Simulation summary

- Hg5ZnS3Se3 [#156]: DFT (PBEsol) volume 26 Å³ per atom
- NpS [#225], +2.4% biaxial (001) strain at constant perpendicular cell length: SevenNet-0 (machine-learned potential) lowest optical phonon at the zone centre (negative if imaginary) 182.6 cm⁻¹
- Zr3Ni [Pm-3n]: MACE-MPA-0 (machine-learned potential) longitudinal speed of sound in a polycrystal 4.122 km/s, transverse speed of sound in a polycrystal 1.494 km/s, elastic Debye temperature 187.7 K
- CrAsS2 [#12]: DFT (PBEsol) (remark: doubtful: it relaxed to a cell whose proportions differ from the given one's by over 8%) calculated band gap 0.0 eV
- Hf2CoIn [#123], spin polarization neglected: hybrid DFT (HSE06) (remark: doubtful: it includes the strain energy of another functional's geometry) energy relative to the ferromagnetic start 854.3 meV per Co atom
- ZrRuCoAl [#216], lattice fixed to that of ZrRuCoGa: DFT (PBEsol) elastic constant C44 95.33 GPa, largest spin moment on one atom 0.000 μB, Poisson's ratio (Hill average) 0.285, longitudinal speed of sound in a polycrystal 6.377 km/s, transverse speed of sound in a polycrystal 3.494 km/s, elastic Debye temperature 478.1 K
- Fe4PtPd [#216], [001] axis strained uniaxially by +1%: DFT (PBEsol) net magnetic moment 1.7 μB per atom
- CsSbN2 [#227], at p = 1 GPa: r2SCAN+D3(BJ) calculated smallest direct gap 0.714 eV
- C6H16O14 [#2], -1% equibiaxial strain in (001): r2SCAN+D3(BJ) calculated band gap 5.6 eV
- ZrAgGe [I4/mmm]: DFT (PBEsol) formation energy -0.6 eV per atom
- MgZrPt4Ga2 [#38]: optPBE-vdW (remark: doubtful: it includes the strain energy of another functional's geometry) formation energy -0.8 eV per atom
- YCuO3 [#167], +1.6% equibiaxial strain in (0001): DFT (r2SCAN) calculated band gap 0.0 eV
- Sc3RuCoGa4 [#174], -0.8% equibiaxial strain in (0001): DFT (r2SCAN) strain normal to the (0001) plane 0.946 %
- C4H10Se [#1]: DFT-LDA (remark: doubtful: it includes the strain energy of another functional's geometry) formation energy -0.2 eV per atom
- TiMo3 [#225], at p = 5 GPa: SevenNet-0 (machine-learned potential) longitudinal speed of sound in a polycrystal 5.664 km/s, transverse speed of sound in a polycrystal 1.909 km/s, elastic Debye temperature 259.3 K
- Sr2Ta2O7 [#36], [010] axis strained uniaxially by -1.5%: DFT (r2SCAN) mean electron effective mass 0.80 electron masses
- Hg3STe2 [#44]: DFT (PBEsol) formation energy -0.1 eV per atom
- MgCdZn2Te4 [#156]: hybrid DFT (HSE06) calculated smallest direct gap 2.006 eV, hole mass (harmonic mean over directions) 0.322 m_e
- Fe6PtPdNi2 [#99]: TM density of states within about 0.2 eV of the Fermi level 0.663 states/eV per atom, spin polarisation near the Fermi level -49.17 %, largest spin moment on one atom 2.858 μB
- MnB2 [Pmmn]: optPBE-vdW density of states within about 0.2 eV of the Fermi level 0.524 states/eV per atom, spin polarisation near the Fermi level -12.52 %, largest spin moment on one atom 0.342 μB [experiment: MnB2 (P6/mmm): ordered moment = 2.6 μB (powder, for Mn, neutron diffraction)]
- Ba2Ag2Te2Se [#12]: DFT (r2SCAN) volume 34 Å³ per atom
- AlSI [#11]: PET-OMat-S+D3(BJ) (machine-learned potential) volume 29 Å³ per atom
- Cu3Ag3Sn2Sb2 [Pm]: optB88-vdW (remark: doubtful: it includes the strain energy of another functional's geometry) formation energy 0.1 eV per atom
- W4MoGe3 [I4/mcm]: hybrid DFT (HSE06) volume 15 Å³ per atom